Simulation summary

Calculations on SrLiP (P6$_{3}$/mmc) with HSE06 yield a volume of 22.1 Å³/atom. Calculations on Ir$_{2}$Te$_{3}$Se$_{3}$ (Pmn2$_{1}$) (no spin) with r2SCAN+rVV10 yield a volume of 23.1 Å³/atom. With r2SCAN, we obtain for Y3Sc7O14 (Cm) a volume of 11.6 Å³/atom. Calculations on Nb$_{4}$TaS$_{4}$ (Cm) (no spin) with r2SCAN yield a volume of 17.2 Å³/atom. With r2SCAN, we obtain for Mo$_{4}$TiHf$_{12}$Sc$_{7}$N$_{24}$ (C2) a volume of 11.2 Å³/atom. With r2SCAN, we obtain for Sn$_{16}$TcGe$_{8}$Si$_{7}$ (P$\bar{4}$) a volume of 28.2 Å³/atom. With r2SCAN+U, we obtain for CaAgMo2O8 (C2) a volume of 12.9 Å³/atom. Calculations on CdHg$_{3}$K$_{8}$Te$_{4}$ (Pm$\bar{3}$m) with r2SCAN+rVV10 yield a volume of 34.6 Å³/atom. With r2SCAN+rVV10, we obtain for NiAl2Te4 (R-3m) a volume of 28.5 Å³/atom. With HSE06, we obtain for Bi$_{16}$Ge$_{2}$Si$_{10}$O$_{49}$ (P1) a volume of 14.8 Å³/atom. With r2SCAN+rVV10, we obtain for Zr$_{8}$C$_{2}$N (C2/m) a volume of 18.1 Å³/atom. With r2SCAN, we obtain for LiBC (P4/mbm) a volume of 8.9 Å³/atom. With PBEsol, we obtain for Ta$_{3}$Sc$_{6}$C$_{6}$S$_{2}$Br (P$\bar{3}$m1) a volume of 13.5 Å³/atom. With r2SCAN+rVV10, we obtain for Cd$_{2}$Sr$_{2}$As$_{3}$ (C2/m) a volume of 26.1 Å³/atom. Calculations on Pt$_{8}$Ge$_{5}$As$_{3}$Se$_{8}$ (P1) with r2SCAN yield a volume of 18.9 Å³/atom. Calculations on ReFe$_{2}$Si (I4/mmm) with r2SCAN yield a volume of 12.1 Å³/atom. With r2SCAN0, we obtain for GaPt$_{8}$Sr$_{7}$OF$_{47}$ (P1) a volume of 14.8 Å³/atom. With r2SCAN+U, we obtain for NiTiP$_{2}$O$_{8}$ (R3) a volume of 11.9 Å³/atom. With r2SCAN+rVV10, we obtain for Mo$_{2}$V$_{2}$O$_{11}$ (P1) (no spin) a volume of 13.4 Å³/atom. Calculations on NaKO (P4/nmm) with r2SCAN yield a volume of 16.2 Å³/atom. Calculations on Al$_{2}$Ni$_{3}$ (I4/mmm) with r2SCAN yield a volume of 11.4 Å³/atom. Calculations on Zn$_{11}$Na$_{2}$S$_{12}$ (P$\bar{3}$m1) with r2SCAN+rVV10 yield a volume of 19.3 Å³/atom. With r2SCAN+U, we obtain for LiNiSi2O6 (P21/c) a volume of 9.9 Å³/atom. With r2SCAN+rVV10, we obtain for Sb$_{7}$Te (C2/m) a volume of 29.4 Å³/atom. With r2SCAN+rVV10, we obtain for NiAs-type BeTe (P63/mmc) a volume of 19.2 Å³/atom. With HSE06+D3, we obtain for BaGeP2 (I-42d) a volume of 24.4 Å³/atom. Calculations on WAlO$_{4}$ (P2$_{1}$/c) with r2SCAN+U yield a volume of 9.8 Å³/atom. When WAlO4 (C2/m) is measured, the volume is 9.78 Å³/atom (diffraction). Calculations on ScAl(BO3)2 (R-3) with HSE06 yield a volume of 8.9 Å³/atom. With r2SCAN, we obtain for RbHf2Ti2N5 (R-3m) a volume of 12.3 Å³/atom. Calculations on Al18AsN17 (Fmm2) with r2SCAN yield a volume of 10.9 Å³/atom. With r2SCAN+rVV10, we obtain for Al$_{7}$Ga$_{6}$MoSb$_{6}$As$_{7}$N (R3) a volume of 24.0 Å³/atom. With r2SCAN, we obtain for Mo$_{3}$HfC$_{3}$ (Pm$\bar{3}$m) a volume of 11.9 Å³/atom.